Simulation summary

Formula; Space group; System; Method; Volume per atom [Å³ per atom]; measured
zinc blende BP; F-43m, No. 216; -; DFT-PBEsol; 12; volume 11.77 Å³/atom (diffraction)
Zr2Ni; I4/mcm; -; EAM (force field); 18; volume 18.32 Å³/atom (diffraction)
GaInAg2Te4; I-4, No. 82; -; DFT-PBE; 34; -
TaMo; P4/nmm; -; EAM (force field); 17; -
alpha-alane (AlH3); -; -; DFT-r2SCAN; 8; AlH3 (Pnnm): volume 9.52 Å³/atom (293 K, diffraction)
GaAuPdSb; P3m1, No. 156; -; DFT-r2SCAN; 20; -
Zn2CaN2; P-3m1, No. 164; -; revTPSS; 12; -
cubic BAs; -; at 7.5 gigapascals; DFT-PBEsol; 13; BAs (F-43m) at ambient pressure: volume 13.63 Å³/atom (diffraction)
CdAs2O6; P-31m, No. 162; -; DFT (LDA); 11; volume 10.91 Å³/atom (293 K, diffraction)
zinc blende BeSe; F-43m, No. 216; at 12 gigapascals; PET-OMAD-S (machine-learned potential); 15; -
L12 Al3Lu; -; -; DFT-r2SCAN; 18; -
MoWTiC2; R3m, No. 160; -; DFT-r2SCAN; 12; -
AlCuCoTi; P4mm, No. 99; -; DFT-r2SCAN; 13; -
SnSb; I4mm, No. 107; -; PET-OMat-S (machine-learned potential); 31; SnSb (Fm-3m): volume 28.79 Å³/atom (diffraction)
GaTi2; P63/mmc, No. 194; biaxially strained by -4.5% in the (0001) plane; DFT (LDA); 14; unstrained GaTi2 (P63/mmc): volume 16.15 Å³/atom (diffraction)
LiIrGa2; Fm-3m; at 12 GPa; DFT-PBEsol; 13; LiIrGa2 (Fm-3m) at ambient pressure: volume 13.53 Å³/atom (diffraction)
HfNbC2; P4/mmm; 1 + 1 superlattice; DFT-r2SCAN; 12; -
wurtzite AlN; -; -; DFT-PBEsol; 11; volume 10.43 Å³/atom (diffraction)
Na2Te; Fm-3m; -2.4% biaxial strain in the (001) plane; PET-OMat-S (machine-learned potential); 32; unstrained Na2Te (Fm-3m): volume 32.60 Å³/atom (diffraction)
TaBeSi; P63/mmc, No. 194; -; PET-OMAD-S (machine-learned potential); 13; -
YKS2; R-3m, No. 166; -; DFT-PBEsol; 25; volume 25.54 Å³/atom (293 K, diffraction)
VRb3O8; I-42m, No. 121; -; DFT-r2SCAN; 16; -
Al2Ta3TiC2; P3m1, No. 156; -; DFT-r2SCAN; 14; -
WTa3C2; P3m1, No. 156; -; RPBE; 14; -